Simulation summary

With optB88-vdW, we obtain for YLu$_{2}$F$_{3}$Br$_{6}$ [C2/m, no. 12] (uniaxially strained by +1% along [001]) a calculated band gap of 3.3 eV.
With DD-r2SCANH, we obtain for ordered Ga$_{0.5}$Al$_{0.5}$N [R3m, no. 160] (biaxially strained by +3.6% in the (0001) plane, cell otherwise fixed) a calculated lowest direct bandgap of 3.874 eV.
With RS-DDH, we obtain for K$_{2}$CdSnS$_{4}$ [C2, no. 5] (uniaxially strained by -0.8% along [010]) a calculated band gap of 3.6 eV. Experiment gives unstrained K2CdSnS4 (monoclinic) a band gap of 2.2 eV.
Calculations on ZrNbCB [P4/mmm, no. 123] with SCAN+rVV10 yield an E$_{form}$ of -0.7 eV/atom.
With AFQMC, we obtain for ordered Rb$_{0.5}$Cs$_{0.5}$Br [R$\bar{3}$m, no. 166] a cohesive energy per atom of 3.110 eV/atom.
Calculations on SrRh$_{2}$GeAs [Fmm2, no. 42] with r2SCAN yield an average volume per atom of 19 Å3/atom.
With HSE06, we obtain for Cd$_{3}$Zn$_{3}$Se$_{2}$Te$_{4}$ [Cm, no. 8] a calculated band gap of 1.2 eV.
With PBEsol, we obtain for SrCaRh$_{4}$Sn$_{4}$ [Cmmm, no. 65] (uniaxially strained by +3% along [001]) (remark: without LO-TO splitting) a top zone-centre optical mode of 229 cm^-1.
Calculations on SrCa$_{2}$LaIr [P4/mmm, no. 123] with r2SCAN+rVV10 yield an E$_{form}$ of -0.3 eV/atom.
With LDA, we obtain for ScInPbBr$_{6}$ [P312, no. 149] a K$_{0}$ of 23 GPa.
With r2SCAN, we obtain for InGa$_{2}$BSb$_{3}$P [Cm, no. 8] ((010) biaxial strain, ε = +2%) a mean in-plane stress (negative in compression) of 2.160 GPa.
With HSE06, we obtain for Ba$_{2}$Au$_{3}$Ga [Pmm2, no. 25] an E$_{form}$ of -0.7 eV/atom.
Calculations on NaIrS$_{2}$ [P3m1, no. 156] with PBEsol (remark: without LO-TO splitting) yield a top zone-centre optical mode of 360 cm^-1.
Calculations on CdCN$_{2}$ [R$\bar{3}$m, no. 166] ([11$\bar{2}$0]–[1$\bar{1}$00] shear strain: +3.6%) with HSE06 yield a calculated band gap of 3.6 eV.
Calculations on Cl [Cmce, no. 64] (P = 2 GPa) with PET-OMAD-S+D3(BJ) (machine-learned potential) (remark: without LO-TO splitting) yield a top zone-centre optical mode of 460 cm^-1. Measurements on Cl (Cmce) at ambient pressure find a highest zone-centre phonon of 540 cm⁻¹ (15 K, Raman spectroscopy).
With LDA, we obtain for Pd$_{2}$CuSn [I4/mmm, no. 139] a DOS within ~0.2 eV of E$_{F}$ of 0.454 states/eV per atom and an average electron speed at the Fermi level of 6.815 10⁵ m/s.